Calculated properties

r2SCAN predicts that triclinic barium strontium arsenide BaSr$_{5}$As$_{3}$ (P$\bar{1}$) has a mean atomic volume of 34.7 Å³ per atom.
r2SCAN+U gives Ni2Ga2O5 (P2) a mean atomic volume of 9.9 Å³ per atom.
r2SCAN predicts that Mg2Hf3Ta2N8H2 (P-3m1) has a mean atomic volume of 10.5 Å³ per atom.
r2SCAN+rVV10 gives Au2HfS3 (P-3m1) a mean atomic volume of 22.7 Å³ per atom.
r2SCAN gives rhombohedral barium thorium zirconium nitride Ba$_{2}$ThZr$_{4}$N$_{8}$ (R$\bar{3}$m) a mean atomic volume of 15.1 Å³ per atom.
r2SCAN gives tetragonal lithium niobium iron phosphide LiNbFe$_{2}$P$_{2}$ (P4mm) a mean atomic volume of 13.1 Å³ per atom.
r2SCAN gives TaAu2 (I4/mmm) a mean atomic volume of 17.6 Å³ per atom.
r2SCAN+rVV10 gives trigonal Cu$_{3}$AsP (P$\bar{3}$m1) a mean atomic volume of 14.8 Å³ per atom.
r2SCAN+rVV10 gives hexagonal lanthanum aluminum telluride LaAl$_{3}$Te$_{6}$ (P$\bar{6}$2m) a mean atomic volume of 38.1 Å³ per atom.
r2SCAN predicts that monoclinic platinum germanide Pt$_{4}$Ge$_{5}$ (P2$_{1}$/m) has a mean atomic volume of 17.2 Å³ per atom.
r2SCAN+rVV10 gives monoclinic titanium ruthenium oxide TiRu$_{2}$O$_{7}$ (C2/c) a mean atomic volume of 10.4 Å³ per atom.
r2SCAN gives rhombohedral K$_{2}$GeSiB$_{6}$ (R3m) a mean atomic volume of 13.2 Å³ per atom.
r2SCAN+rVV10 gives trigonal Li$_{2}$Y$_{2}$Ge$_{2}$Mo$_{9}$O$_{24}$ (P3m1) a mean atomic volume of 12.1 Å³ per atom.
r2SCAN predicts that FePd6Sn (Fm-3m) has a mean atomic volume of 15.2 Å³ per atom.
HSE06+D3 predicts that cubic vanadium selenide VSe$_{2}$ (Pa$\bar{3}$) has a mean atomic volume of 19.4 Å³ per atom.
r2SCAN gives orthorhombic tantalum iridium silicide Ta$_{2}$Ir$_{5}$Si (Cmc2$_{1}$) (NM calculation) a mean atomic volume of 15.1 Å³ per atom.
r2SCAN+U+rVV10 predicts that orthorhombic MnFeO$_{2}$(OH) (Pna2$_{1}$) has a mean atomic volume of 10.0 Å³ per atom.
r2SCAN+rVV10 gives monoclinic chromium zinc phosphide CrZn$_{3}$P$_{4}$ (P2$_{1}$/c) a mean atomic volume of 17.4 Å³ per atom.
r2SCAN+U predicts that orthorhombic copper tin oxide Cu$_{3}$SnO$_{5}$ (P2$_{1}$2$_{1}$2$_{1}$) has a mean atomic volume of 11.0 Å³ per atom.
r2SCAN predicts that Cu8Bi (I4/mmm) has a mean atomic volume of 13.2 Å³ per atom.
r2SCAN gives cubic MnRhBe$_{2}$ intermetallic (Fm$\bar{3}$m) a mean atomic volume of 10.6 Å³ per atom.
r2SCAN+U+rVV10 predicts that FeRhO2(SO4) (C2) has a mean atomic volume of 12.3 Å³ per atom.
r2SCAN gives monoclinic zinc aluminum sulfide ZnAl$_{2}$S$_{4}$ (Cc) a mean atomic volume of 25.5 Å³ per atom. Experiment gives ZnAl2S4 (Fd-3m) a volume of 17.88 Å³/atom (diffraction).
r2SCAN+rVV10 gives tetragonal magnesium telluride MgTe (P4/nmm) (NM calculation) a mean atomic volume of 31.4 Å³ per atom. Experimentally, MgTe (P63mc) has a volume of 33.00 Å³/atom (diffraction).
r2SCAN+rVV10 predicts that hexagonal Ag$_{3}$SbO$_{3}$ (P$\bar{6}$2m) has a mean atomic volume of 15.1 Å³ per atom.
r2SCAN+rVV10 predicts that tetragonal TaO$_{2}$(NO$_{3}$) (I4/m) has a mean atomic volume of 15.1 Å³ per atom.
PBEsol predicts that orthorhombic Cr$_{3}$CAs (Cmcm) has a mean atomic volume of 10.9 Å³ per atom.
r2SCAN predicts that orthorhombic cesium copper iron selenide CsCuFe$_{2}$Se$_{4}$ (Pma2) has a mean atomic volume of 30.1 Å³ per atom.
r2SCAN+rVV10 predicts that Mg2CoSe3 (P-3m1) has a mean atomic volume of 19.3 Å³ per atom.
r2SCAN predicts that InAl3O6 (P21/c) has a mean atomic volume of 10.8 Å³ per atom.
r2SCAN+rVV10 predicts that orthorhombic Al$_{4}$As$_{2}$Se$_{3}$ (Imm2) has a mean atomic volume of 24.0 Å³ per atom.
r2SCAN+U gives BiFe2SbO8 (Imm2) a mean atomic volume of 11.6 Å³ per atom.